{"formula": "Hf5Li", "sg": "P-62m, No. 189", "xc": "DFT (r2SCAN)", "formation energy from the elements [eV/atom]": 0.2}
{"formula": "Al2GaInN4", "sg": "I-4, No. 82", "case": "uniaxial strain ε = +2.4% along [100]", "xc": "optB86b-vdW", "atomic volume [Å3/atom]": 12}
{"formula": "C7Si", "sg": "P3m1, No. 156", "xc": "DFT-PBEsol", "atomic volume [Å3/atom]": 7}
{"formula": "Ga4Na9", "sg": "Cmcm, No. 63", "case": "(001) in-plane biaxial strain of +3%", "xc": "DFT (LDA)", "remark": "doubtful", "average DOS within approximately ±0.4 eV of the Fermi level [states/eV per atom]": 0.390}
{"formula": "CN5Ta2W4", "sg": "P3m1, No. 156", "xc": "DFT (r2SCAN)", "density [g/cm3]": 15.67, "⟨dNN⟩ [angstrom]": 2.194, "unit-cell parameter a [angstrom]": 2.875, "unit-cell edge length c [angstrom]": 17.46, "avg. NN distance at the W site (6 neighbors) [angstrom]": 2.197}
{"formula": "BaCl2F2Sr", "sg": "Imma, No. 74", "case": "uniaxial strain ε = +0.5% along [010]", "xc": "HSE06@PBE", "calculated Eg (direct) [eV]": 7.091}
{"formula": "AgLi3", "sg": "Fm-3m, No. 225", "xc": "PW91", "remark": "without LO-TO splitting", "top zone-centre optical mode [cm^-1]": 349}
{"formula": "AlGa4InP6", "sg": "R3, No. 146", "xc": "HSE06@PBE", "calculated E_gap [eV]": 2.1}
{"formula": "BFeMo", "sg": "Fmmm, No. 69", "xc": "DFT (r2SCAN)", "average DOS within approximately ±0.4 eV of the Fermi level [states/eV per atom]": 0.530, "maximum spin magnetic moment on a single atom [μB]": 2.570}
{"formula": "CrN3Ti2", "sg": "C2/c, No. 15", "xc": "DFT-PBE", "remark": "doubtful: it includes the strain energy of another functional's geometry", "formation energy from the elements [eV/atom]": -1.3}
{"formula": "zinc indium selenide (ZnIn2Se4)", "sg": "Aem2, No. 39", "case": "(001) in-plane biaxial strain of +2.4%", "xc": "PET-MAD-S 1.6 (machine-learned potential)", "atomic volume [Å3/atom]": 28, "measured": "unstrained ZnIn2Se4 (I-4): volume 26.60 Å³/atom (diffraction)"}
{"formula": "1T-palladium ditelluride", "xc": "MACE-MPA-0 (machine-learned potential)", "remark": "without LO-TO splitting", "top zone-centre optical mode [cm^-1]": 154}
{"formula": "GePt2Si", "sg": "P21/m, No. 11", "xc": "optB88-vdW", "remark": "doubtful: it includes the strain energy of another functional's geometry", "formation energy from the elements [eV/atom]": -0.5}
{"formula": "CdSnO3", "sg": "R3m", "xc": "DFT (r2SCAN)", "calculated E_gap [eV]": 0.2, "measured": "CdSnO3 (Pnma): band gap 3.0 eV (powder)"}
{"formula": "Mo2ReS8Ti", "sg": "P-6m2, No. 187", "xc": "rev-vdW-DF2", "remark": "doubtful", "average DOS within approximately ±0.4 eV of the Fermi level [states/eV per atom]": 0.303}
{"formula": "Bi2O10SbTa", "sg": "P4mm, No. 99", "case": "at a pressure of 1.5 GPa", "xc": "DFT-PBEsol", "atomic volume [Å3/atom]": 20}
{"formula": "Ba3V2Si4O14", "sg": "C2", "xc": "PBE+U", "magnetic moment per atom [μB per atom]": 0.2}
{"formula": "Pb2TiMoO6", "sg": "P4/mmm", "xc": "DFT-PBEsol", "density [g/cm3]": 8.848, "⟨dNN⟩ [angstrom]": 2.113, "unit-cell parameter a [angstrom]": 3.925, "unit-cell edge length c [angstrom]": 7.971, "avg. NN distance at the Pb site (12 neighbors) [angstrom]": 2.791}
{"formula": "CoCu3Pt3", "sg": "Imm2, No. 44", "xc": "EAM (force field)", "remark": "without LO-TO splitting", "top zone-centre optical mode [cm^-1]": 251}
{"formula": "KRbMn2F6", "sg": "Fm-3m", "xc": "rSCAN", "remark": "doubtful: it includes the strain energy of another functional's geometry", "formation energy from the elements [eV/atom]": -3.0}
{"formula": "GeO4Si", "sg": "Cmmm, No. 65", "xc": "GW (G0W0 from PBE)", "calculated Eg (direct) [eV]": 5.543}
{"formula": "MoSSe", "sg": "P3m1, No. 156", "xc": "r2SCAN+rVV10", "calculated E_gap [eV]": 0.0, "measured": "MoSSe (Janus 1H monolayer, P3m1): optical gap 1.75 eV (monolayer, 77 K, photoluminescence)"}
{"formula": "Au2NiPtSi4", "sg": "Pm, No. 6", "xc": "r2SCAN+rVV10", "average DOS within approximately ±0.2 eV of the Fermi level [states/eV per atom]": 0.255}
{"formula": "Mo4S3Te5", "sg": "Pm", "case": "+3% biaxial strain in the (001) plane, other dimensions held", "xc": "DFT (LDA)", "calculated Eg (direct) [eV]": 0.826}
{"formula": "CoFe7", "sg": "C2/m, No. 12", "case": "uniaxial strain ε = +3% along [001]", "xc": "EAM (force field)", "atomic volume [Å3/atom]": 12}
{"formula": "BaO2Zr", "sg": "R3m, No. 160", "case": "uniaxial strain ε = -2% along [0001]", "xc": "PET-MAD-S 1.6 (machine-learned potential)", "atomic volume [Å3/atom]": 20}
{"formula": "ZnSiO3", "sg": "Ibam", "case": "+2.4% uniaxial strain along [001]", "xc": "HSE06@PBE", "calculated Eg (direct) [eV]": 5.369}
{"formula": "EuPb3", "sg": "P4/mmm", "case": "+5.4% shear strain between [110] and [001]", "xc": "DFT-PBEsol", "average DOS within approximately ±0.4 eV of the Fermi level [states/eV per atom]": 1.081, "maximum spin magnetic moment on a single atom [μB]": 6.563, "strain-induced change in total energy [meV atom⁻¹]": 7.439, "shearing stress (τ) [GPa]": 1.568}
{"formula": "CrFeNi2P2", "sg": "P-62m, No. 189", "case": "(0001) in-plane biaxial strain of +3%", "xc": "DFT-PBE", "remark": "doubtful", "strain-induced change in total energy [meV atom⁻¹]": 13.49}
{"formula": "cubic strontium stannate", "sg": "Pm-3m, No. 221", "case": "at a pressure of 7.5 GPa", "xc": "PW91", "atomic volume [Å3/atom]": 13, "measured": "SrSnO3 (Pnma) at ambient pressure: volume 13.13 Å³/atom (diffraction)"}
{"formula": "Br6MgSn", "case": "free-standing 2D crystal", "xc": "DFT (r2SCAN)", "E_vac − E_VBM [eV]": 7.7}
{"formula": "CaF6Pd", "sg": "R-3, No. 148", "case": "(0001) in-plane biaxial strain of -1%", "xc": "DFT-PBEsol", "atomic volume [Å3/atom]": 14, "measured": "unstrained CaF6Pd (R-3): volume 14.18 Å³/atom (diffraction)"}